Within OFR2, V7W (space group I4/mmm) is found to have a V/N of 13.4 Å^3/atom. Within DFT (PBEsol), Sn2Ge5C (space group R3m) is found to have a V/N of 21.5 Å^3/atom. Al5PSb4 (space group I-4) (-1.2% biaxial strain in the (001) plane) was studied in LAK, where its V/N equals 28.0 Å^3/atom. Within HSE06 hybrid DFT, Ba2Tl2O5 (space group Ima2) ((001) biaxial strain, ε = -1.2%) is found to have a V/N of 17.9 Å^3/atom. In experiments on unstrained Ba2Tl2O5 (Pnma), the volume is 18.17 Å³/atom (diffraction).